Crystal  Symmetry  Case  Method  Remark  Result  measured
BaSrTi2O6  P4/mmm, #123  start: r²SCAN  G0W0 from r2SCAN  -  minimum over k of E_c(k) − E_v(k) in r2SCAN-based G0W0 3.72 eV; difference between the direct and fundamental band gaps (G0W0 from r2SCAN) 0.23 eV  BaSrTi2O6 (alloy, Pm-3m): smallest direct gap 3.96 eV (film, optical transmittance)
ZrRuH3  Pm-3m, #221  (110) surface  r2SCAN+rVV10  -  vacuum work function 3.70 eV  -
Hf3BN2  Cmcm, #63  rich: N  r2SCAN meta-GGA  -  E_surf for the lowest-energy termination of the most easily formed face in the N-rich limit 1.44 J/m²; work function of the most stable termination of the lowest-energy surface in the N-rich limit 1.83 eV  -
wulfenite (PbMoO4)  I4_1/a, #88  -  r2SCAN+rVV10  -  γ_(001) for the most stable termination 0.489 J/m²  -
ZrAuZn  P6_3/mmc, #194  -  r2SCAN meta-GGA  -  shear modulus G 31 GPa; Young's modulus 87 GPa  -
Nd4Cu2O7  C2/m, #12  -  r2SCAN meta-GGA  -  volume 14.8 Å3/atom  -
SrCo7B16O32  C2  -  r2SCAN+U  -  volume 8.2 Å3/atom  -
Ti8AlC4  I4/m, #87  -  r2SCAN meta-GGA  -  volume 13.4 Å3/atom  -
Mn2ScO5  Cmcm, #63  -  r2SCAN meta-GGA  -  E_f -2.57 eV/atom  -
Sr4Cu2O7  P2_1/c, #14  -  HSE06 hybrid DFT  -  theoretical minimum direct band gap 2.31 eV; theoretical band gap in the presence of spin-orbit coupling 2.18 eV  -
ordered MgSe0.2S0.8  R-3m, #166  -  r2SCAN+rVV10  -  calculated density 3.03 g cm⁻³; energy above the convex hull of competing phases 8 meV atom⁻¹; E_coh 4.05 eV/atom  -
Mg4Ag5In  P4/mmm, #123  (111) surface  r2SCAN meta-GGA  -  surface formation energy 0.88 J/m²  -
Ca12Bi7Ge12SbO48  R3, #146  no spin  r2SCANh  -  theoretical minimum direct band gap 3.73 eV; calculated density 5.69 g cm⁻³  -
Lu4MnS7  Cm, #8  (101) surface  r2SCAN meta-GGA  on the second side of (101), C next to Lu, H to S  CH4 dissociation barrier starting from the gas-phase molecule at the r2SCAN level 1.822 eV; energy of dissociatively adsorbed CH4 with adjacent fragments, using the r²SCAN functional 1.70 eV; energy of the CH4 dissociation transition state with the r2SCAN functional 1.82 eV  -
Mn(NO3)2  Pa-3, #205  -  HSE06 hybrid DFT  -  theoretical band-gap energy 4.30 eV  -
stannite-type Cu2ZnGeS4  -  -  DD-r2SCANH with spin-orbit coupling  -  theoretical band-gap energy 1.71 eV  band gap 2.25 eV (stannite, 300 K, direct)